{"compound": "strontium aluminum zirconium oxide (SrAl2ZrO6)", "space_group": "R32", "system": "on the lattice of BaAl2ZrO6", "method": "LAK", "mean electron mass [m_e]": 1.33}
{"compound": "intermetallic MgTi3Ru4", "space_group": "R-3m", "system": "-1% biaxial strain in the (0001) plane", "method": "r2SCAN+SOC", "density of states within about 0.2 eV of the Fermi level [states/eV per atom]": 0.657, "energy relative to the unstrained cell [meV/atom]": 2.764, "mean in-plane stress, positive in tension [GPa]": -3.078}
{"compound": "intermetallic WRh2Al", "space_group": "P4/mmm", "method": "PET-OMat-S (machine-learned potential)", "bulk modulus [GPa]": 239}
{"compound": "ordered In0.25Ga0.75P0.5Sb0.5", "space_group": "Cmm2", "system": "P1 order", "method": "SCAN0", "remark": "doubtful: it includes the strain energy of another functional's geometry", "energy relative to the Cmm2 order [meV/atom]": -0.020}
{"compound": "BiTe", "space_group": "P4/mmm", "method": "GFN1-xTB (tight binding)", "energy relative to the rocksalt structure [meV/atom]": -37.18}
{"compound": "KB2SbO6", "space_group": "R-3", "method": "HSE06", "bulk modulus [GPa]": 63}
{"compound": "rubidium zinc indium chloride (RbZnInCl6)", "space_group": "P312", "method": "r2SCAN", "hole mass (harmonic mean over directions) [m_e]": 2.754, "shear modulus (Hill average) [GPa]": 8.31, "Young's modulus (Hill average) [GPa]": 21.92, "elastic constant C11 [GPa]": 43.05, "elastic constant C12 [GPa]": 20.23}
{"compound": "manganese zinc fluoride (MnZnF4)", "space_group": "Pnc2", "method": "HSE06", "remark": "not the ground state", "shear modulus (Hill average) [GPa]": 30.17, "Young's modulus (Hill average) [GPa]": 81.52, "largest spin moment on one atom [μB]": 4.444, "energy relative to the P-1 structure [meV/atom]": -1.15, "Poisson's ratio (Hill average)": 0.351, "longitudinal speed of sound in a polycrystal [km/s]": 5.461}
{"compound": "ordered Mo0.25W0.75S0.75Se1.25", "space_group": "P3m1", "method": "r2SCAN+D3(BJ)", "volume [Å³/atom]": 20}
{"compound": "lead zirconium oxide (PbZrO3)", "space_group": "Amm2", "method": "r2SCAN+SOC", "theoretical smallest direct gap [eV]": 3.118}
{"compound": "intermetallic Li8Sn", "space_group": "I4/mmm", "method": "mBEEF", "density of states within about 0.2 eV of the Fermi level [states/eV per atom]": 0.338}
{"compound": "magnesium zirconium sulfide (MgZrS2)", "space_group": "P6_3/mmc", "method": "MACE-MPA-0+D3(BJ) (machine-learned potential)", "volume [Å³/atom]": 17}
{"compound": "ordered Mg0.5Zn0.5O", "space_group": "C2/m", "system": "+3% biaxial strain in the (001) plane", "method": "r2SCAN", "hole mass (harmonic mean over directions) [m_e]": 1.058, "energy relative to the unstrained cell [meV/atom]": 18.07, "mean in-plane stress, positive in tension [GPa]": 9.852}
{"compound": "cesium gold chloride (Cs5AuCl4)", "space_group": "C2/m", "method": "PBEsol", "remark": "doubtful", "mean electron mass [m_e]": 1.10}
{"compound": "YGeTaO6", "space_group": "P312", "system": "-3% biaxial strain in the (0001) plane", "method": "SevenNet-l3i5 (machine-learned potential)", "volume [Å³/atom]": 12}
{"compound": "Ge", "space_group": "P43212", "system": "+1% biaxial strain in the (001) plane", "method": "Tersoff (force field)", "volume [Å³/atom]": 22, "measured": "unstrained Ge (P43212): volume 20.45 Å³/atom (diffraction)"}
{"compound": "ZrNb3FeN5", "space_group": "Imm2", "method": "r2SCAN", "density of states within about 0.2 eV of the Fermi level [states/eV per atom]": 0.350, "spin polarisation near the Fermi level [%]": -14.03, "largest spin moment on one atom [μB]": 3.092}
{"compound": "cadmium indium bismuth telluride (CdInBiTe)", "space_group": "R3m", "system": "on the lattice of CdInSbTe", "method": "PBEsol", "mean distance to the nearest neighbour [Å]": 2.815, "mean distance from the Bi site to its 4 nearest neighbours [Å]": 2.827}
{"compound": "HfOSe", "space_group": "P4/nmm", "system": "-2.25% biaxial strain in the (110) plane, other dimensions held", "method": "MACE-MPA-0 (machine-learned potential)", "energy relative to the unstrained cell [meV/atom]": 20.59, "mean in-plane stress, positive in tension [GPa]": -10.78}
{"compound": "Y2Sn3Si2", "space_group": "C2/m", "method": "HSE06", "remark": "without LO-TO splitting", "top optical phonon [cm-1]": 374}
{"compound": "AsCl5", "space_group": "C2/m", "system": "at 0.5 GPa", "method": "rev-vdW-DF2", "theoretical band gap [eV]": 0.9}
{"compound": "HfSiTe", "space_group": "P4/nmm", "method": "PET-MAD-S 1.6 (machine-learned potential)", "shear modulus (Hill average) [GPa]": 35.89, "Young's modulus (Hill average) [GPa]": 82.97, "elastic constant C11 [GPa]": 165.2, "elastic constant C12 [GPa]": 36.25, "elastic constant C13 [GPa]": 14.84, "elastic constant C33 [GPa]": 27.59}
{"compound": "copper zinc oxide (CuZnO2)", "space_group": "P3m1", "system": "-1% uniaxial strain along [1-100]", "method": "PET-OMat-S (machine-learned potential)", "energy relative to the unstrained cell [meV/atom]": 0.341, "uniaxial stress, positive in tension [GPa]": -0.939}
{"compound": "intermetallic Ta4CoCu3Al4", "space_group": "Amm2", "system": "at 15 GPa", "method": "r2SCAN", "density of states within about 0.4 eV of the Fermi level [states/eV per atom]": 0.645}